Calculated properties

1. cubic LiScPtSn (No. 216), (001) biaxial strain, ε∥ = +3%, ε⊥ = 0: DFT-PBEsol calculated band gap 0.68 eV
2. cubic Al4N3P (No. 215): DFT-HSE06 calculated band gap 0.61 eV
3. cubic AgNiP (No. 216): DFT-PBEsol calculated band gap 0.00 eV
4. InAl3P4 (I-42m): DFT (LDA) calculated band gap 1.57 eV
5. MgBeGe2P4 (I-4), -3.6% biaxial strain in the (001) plane, other dimensions held: DFT-HSE06 calculated band gap 1.75 eV
6. tetragonal Ca4ZnO5 (No. 79): DFT-PBEsol calculated band gap 3.25 eV
7. rhombohedral InAlPAs (No. 160), under 3 GPa: DFT-HSE06 calculated band gap 2.07 eV
8. CoAs2 (P21/c), +0.5% uniaxial strain along [010]: DFT-HSE06 calculated band gap 0.27 eV; vs expt.: unstrained CoAs2 (P21/c): band gap = 0.35 eV (thermal gap, approximate)
9. Fe2CoPtNi2 (P4mm), -0.8% biaxial strain in the (110) plane: optB88-vdW calculated band gap 0.00 eV
10. orthorhombic CaCdZn2Se4 (No. 25): DFT-HSE06 calculated band gap 2.22 eV
11. monoclinic CaNi3ZnAl (No. 10), -1.5% axial strain in the [100] direction: HISS calculated band gap 0.00 eV
12. monoclinic Ga3Al2N4Sb (No. 8): AM05 calculated band gap 0.00 eV
13. rhombohedral InGa2B2As5 (No. 160), under 6 GPa: DFT-HSE06 calculated band gap 0.34 eV
14. tetragonal Zr2TiVN4 (No. 139): DFT-PBEsol (remark: not the ground state) calculated band gap 0.00 eV
15. CuPt-ordered In0.5Ga0.5P: r2SCANh calculated band gap 1.59 eV; vs expt.: band gap = 1.85 eV (CuPt-ordered, 298 K, ordered alloy, smallest gap observed)
16. N (P-1), at 2 GPa: HSE06+D3 calculated band gap 8.69 eV; vs expt.: N2 (Pa-3): optical gap = 8.5 eV (film, 6 K, VUV absorption)
17. layered hexagonal MgMoN2, (11-20)-plane biaxial strain: +1.6%: DFT-HSE06 calculated band gap 1.32 eV
18. zinc-blende GaN (No. 216), (110)-plane biaxial strain: -1.2%: HSE12s calculated band gap 3.29 eV; vs expt.: unstrained GaN (zincblende, F-43m): band gap = 3.3 eV (0 K)
19. tetragonal AgBS2 (No. 122): DFT-HSE06 calculated band gap 3.01 eV
20. AgGa5Te8 (P-42m): DFT-HSE06 calculated band gap 0.99 eV
21. Ga2BAs3 (P3m1): HSE03 calculated band gap 0.59 eV
22. monoclinic ZnY4Se7 (No. 8): GW (G0W0 from PBEsol) calculated band gap 1.37 eV
23. monoclinic As4Se4Br3Cl (No. 8): TASK calculated band gap 1.60 eV
24. Tl2AsF5 (I4mm): DFT (LDA) calculated band gap 3.50 eV
25. orthorhombic GaBNSb (No. 26): DFT (LDA) calculated band gap 0.00 eV
26. cubic TiCoBi (No. 216): DFT-HSE06 calculated band gap 1.18 eV
27. NaYOsH6 (F-43m): PBEsol+D3(BJ) calculated band gap 2.80 eV
28. orthorhombic Ca2Zn4B4ON (No. 65): optB88-vdW calculated band gap 0.00 eV
29. tetragonal CuInSiSe4 (No. 82), using the CuGaSiSe4 cell parameters: DD-r2SCANH calculated band gap 2.45 eV
30. triclinic MgGaAlSeS2Te (No. 1), (001)-plane biaxial strain: +1.6%: DFT-r2SCAN calculated band gap 2.54 eV
31. monoclinic RbNaMgO2 (No. 15): HSE12 calculated band gap 4.72 eV
32. CrGa2S4 (P-3m1), +1.5% biaxial strain in the (0001) plane, other dimensions held: DFT-HSE06 calculated band gap 0.00 eV